Within r²SCAN+rVV10, a 2D slab of MgV₂O₂F₈ [C2/m] (2L) is found to have a calculated band gap Eg of 3.79 eV.

Within PBEsol, SrPtAs₂ [Cmcm] is found to have a calculated band gap Eg of 0.00 eV.

the TaPd₂Cu (110) surface [P4/mmm] (slab thickness = 4.0 Å) was studied in LDA, where its calculated band gap Eg equals 0.00 eV.

The (100) surface of LuHOSe [P21/m] (15.2 Å film) was studied in PBEsol, where its calculated band gap Eg equals 2.10 eV.

Within HSE06, BaIrNiSi₂ [I4̄m2] is found to have a calculated band gap Eg of 0.00 eV.

Within HISS, a (110) thin film of EuIn₄ (around 9 angstroms thick, outermost indium swapped out for magnesium) is found to have a calculated band gap Eg of 0.00 eV.

the Ti₂Ta₅ (100) surface [I4/mmm] (slab thickness = 8.2 Å) was studied in HSE06, where its calculated band gap Eg equals 0.00 eV.

Sr₂Au₃Ag [Cm] was studied in r²SCAN-L, where its calculated band gap Eg equals 0.00 eV.

Within HSE06, the BaCaZnAs₂ (110) surface [Cmc2₁] (slab thickness = 8.4 Å) is found to have a calculated band gap Eg of 1.69 eV.

A (112̄0) thin film of PdAuSnSb (around 8 Å in thickness) was studied in HSE06, where its calculated band gap Eg equals 0.00 eV.

LaCrS₃ [Pnma] was studied in optB88-vdW, where its calculated band gap Eg equals 0.00 eV.

Cr₆IrRh [Pm3̄] was studied in vdW-DF3-opt2, where its calculated band gap Eg equals 0.00 eV.

Measurements on Ba2In2O5 (Ima2) find an optical gap of 2.94 eV (at an unstated temperature, by diffuse reflectance spectroscopy, on a polycrystal). Within DD-RSH-CAM, barium indate (Ba₂In₂O₅) [C2/m] is found to have a calculated band gap Eg of 4.26 eV.

the BaSr₂RhO₅ (010) surface [Immm] (slab thickness = 8.9 Å) was studied in HSE06, where its calculated band gap Eg equals 0.00 eV.

Within HSE06, RbSr2BiO5 [Immm] is found to have a calculated band gap Eg of 2.94 eV.

the SrCa₂Au₃ (101) surface [P4/mmm] (slab thickness = 6.9 Å) was studied in WC, where its calculated band gap Eg equals 0.00 eV.

Within PBEsol, HfTi3Cu2 [P4mm] is found to have a calculated band gap Eg of 0.00 eV.

the K₅AuCl₄ (010) surface [C2/m] (slab thickness = 8.9 Å) was studied in HSE06, where its calculated band gap Eg equals 3.80 eV.

Within HSEsol, V₂Pd₅Au [I4/mmm] (remark: not the ground state) is found to have a calculated band gap Eg of 0.00 eV.

the NaLi₂AsO₄ (010) surface [Pmn2₁] (slab thickness = 10.4 Å) was studied in HISS, where its calculated band gap Eg equals 6.86 eV.

A (100) thin film of CaMgGa₂Al (around 11 angstroms thick, outermost aluminum swapped out for indium) was studied in HISS, where its calculated band gap Eg equals 0.00 eV.

Within HSE06, the Mg₂Rh (101̄0) surface [P6̄2m] (slab thickness = 19.4 Å) is found to have a calculated band gap Eg of 0.00 eV.

Within PBEsol, the W₅Ag₂ (110) surface [C2/m] (slab thickness = 8.7 Å) is found to have a calculated band gap Eg of 0.00 eV.

ThS2 [Fm-3m] was studied in HSE12s, where its calculated band gap Eg equals 3.22 eV.